Calculated properties

Task: estimate the r²SCAN+rVV10 result for BeSb2Si2 (space group Cmc2_1).
Answer: atomic volume 23.3 Å³ per atom

Q: What does r²SCAN+rVV10 give for HgMgO2 (space group R-3m)?
A: The atomic volume is 13.1 Å³ per atom.

Q: What does r²SCAN+rVV10 give for F2NRu (space group C2/c)?
A: The atomic volume is 12.1 Å³ per atom.

Task: estimate the DFT-r2SCAN result for MoNaO6Re2 (space group P6_3/mcm).
Answer: atomic volume 12.4 Å³ per atom

Task: estimate the r²SCAN+rVV10 result for Li2BeF4 (space group Pnma).
Answer: atomic volume 8.9 Å³ per atom
In experiments on Li2BeF4 (R-3), the volume is 10.82 Å³/atom (diffraction).

Q: What does DFT-r2SCAN give for Al2S5SrZn (space group P2_12_12_1)?
A: The atomic volume is 23.4 Å³ per atom.

Q: What does DFT-r2SCAN give for Fe4Ge3 (space group Cmcm)?
A: The atomic volume is 14.1 Å³ per atom.

Q: What does r²SCAN+rVV10 give for MgNiGe3As4 (space group P-1) (no spin)?
A: The atomic volume is 21.0 Å³ per atom.

Task: estimate the DFT-r2SCAN result for CrGe2 (space group I4/mcm).
Answer: atomic volume 15.6 Å³ per atom

Task: estimate the DFT-PBEsol result for AlCHf (space group Pmma).
Answer: atomic volume 13.5 Å³ per atom

Q: What does DFT-r2SCAN give for chalcopyrite-type copper iron selenide?
A: The atomic volume is 21.1 Å³ per atom.
Experiment gives CuFeSe2 (P-42c) a volume of 21.12 Å³/atom (diffraction).

Q: What does DFT-r2SCAN give for SrBi2NiSe5 (space group P-1)?
A: The atomic volume is 29.4 Å³ per atom.